Cd2Zn3SeTe4 [Cm] | DFT-PBEsol | length of lattice vector a: 7.534 angstrom | unit cell dimension b: 4.350 angstrom | unit-cell parameter c: 18.01 angstrom
Rb2PtI6 [Fm-3m], (111) surface, 6.4 Å film | DFT-r2SCAN | ⟨dNN⟩: 2.936 angstrom | film thickness (nucleus to nucleus): 3.138 angstrom | shortest interatomic contact: 2.699 angstrom
InTe (indium monotelluride) [R3m], freestanding sheet, 3-layer slab | PBE+D3(BJ) (remark: doubtful) | IP: 4.9 eV
ThSb, (001) film, about 13 Å thick | rev-vdW-DF2 | DOS near EF (about ±0.2 eV): 0.793 states/eV per atom
Cs2O6BrCl(010) slab [Cm], 6.4 Å thick layer | PBE+D4 | IP: 6.4 eV
α-arsenic | PET-OMAD-S+D3(BJ) (machine-learned potential) | modulus of rigidity (Hill average): 45.38 GPa | VRH-averaged elastic modulus E: 112.1 GPa | elastic constant C11: 137.8 GPa | elastic constant C12: 49.55 GPa | elastic constant C13: 43.60 GPa | elastic constant C33: 96.59 GPa [experiment: Young's modulus 75.8 GPa, C11 130 GPa (trigonal, single crystal, 298 K), C12 30.3 GPa (single crystal, ultrasonic pulse echo), C13 64.3 GPa (trigonal, single crystal, 298 K), C33 59.11 GPa (295 K, quoted from Pace et al.)]
akimotoite (MgSiO3) [R-3], (10-11) surface, 3.9 Å film | PBE+D3(BJ) | electron affinity χ: 2.3 eV
Ba2NbRuO6 [Fm-3m], La incorporated on the Ba sublattice, 1 out of 8 | DFT-PBE | net magnetic moment of the simulation cell (spin only): 2.994 μB | largest local spin magnetic moment μ_spin: 0.463 μB